First-principles data

At the GGA-PBEsol level, a (100)-oriented tetragonal ordered W$_{0.5}$Mo$_{0.5}$B surface (space group I$\bar{4}$m2) (film thickness 7.8 Å) shows an average nearest-neighbour interatomic distance of 2.049 Å, a separation of the film's two opposite outermost atomic planes of 6.265 Å and a separation of the closest pair of atoms of 1.796 Å. According to GGA-PBEsol, a (100)-oriented beta-Ga$_2$O$_3$ surface (film thickness 11.9 Å) has an E$_{surf}$ of 0.59 J m⁻². At the LDA level, triclinic ordered RbBSe$_{2.25}$S$_{0.75}$ (space group P1) shows a volume per atom of 24.2 A^3/atom. At the r²SCAN level, the (001) surface of Li4NH (space group I41/a) (4.9 Å film) shows a separation of the film's two opposite outermost atomic planes of 4.099 Å. At the GGA-PBEsol level, the (010) face of sinoite (Si$_2$N$_2$O) (film thickness 11.0 Å) shows an E$_{vac}$ − E$_{VBM}$ of 6.62 eV. According to WC, neutral Ar at an interstitial site in rhombohedral ordered Ge$_{0.1}$Si$_{0.9}$ (space group R3m) (germanium-rich, 40 atoms/cell) (remark: doubtful: it includes the strain energy of another functional's geometry) has an E$_{form}$ of 4.98 eV. According to GGA-PBEsol, tetragonal Cu$_2$LaGe$_2$ (space group I4/mmm) has a DOS near E$_F$ (about ±0.2 eV) of 0.280 states/eV per atom. According to PBE0@PBE, monoclinic ordered Mg$_{0.25}$Zn$_{0.75}$S$_{0.75}$Se$_{0.125}$Te$_{0.125}$ (space group Cm) has a calculated bandgap of 2.33 eV. At the MACE-MPA-0 (machine-learned potential) level, a (110)-oriented tetragonal Ru$_2$NbTi surface (space group P4/mmm) (film thickness 8.6 Å) shows an E$_{surf}$ of 2.22 J m⁻². At the GGA-PBE level, a (001)-oriented θ-Al$_2$O$_3$ surface (film thickness 5.5 Å) shows an E$_{vac}$ − E$_{VBM}$ of 6.54 eV. At the GGA-PBE level, a (100)-oriented orthorhombic NiFeB$_2$ surface (space group Pmn2$_1$) (film thickness 7.7 Å) (remark: doubtful) shows an E$_{surf}$ of 2.97 J m⁻². According to GGA-PBEsol, a (100)-oriented orthorhombic GeSc$_2$SeTe$_3$ surface (space group Imm2) (film thickness 14.3 Å) has an E$_{surf}$ of 0.29 J m⁻². At the HSE06@PBE level, Ge2CSi3N8 (space group Pm) shows a calculated bandgap of 3.07 eV. According to PET-OMat-S (machine-learned potential), rhombohedral ordered InP$_{0.5}$Sb$_{0.5}$ (space group R3m) has a bulk elastic modulus of 44 GPa. At the GGA-PBEsol level, Zn incorporated on the Ni sublattice in tetragonal Al$_4$NiCo$_2$Ir (space group P4/mmm) (1-in-4 replacement) shows a ΔE$_{sub}$ of 1.46 eV. According to GGA-PBE, trigonal Zn$_2$MgO$_3$ (space group P3m1) has a calculated largest eigenvalue gap in the neighborhood of the Fermi level of 1.239 eV and a calculated electronic gap between occupied and empty levels of 1.239 eV. Experiment gives Zn2MgO3 (alloy, P63mc) a band gap of 3.99 eV (film, optical transmission).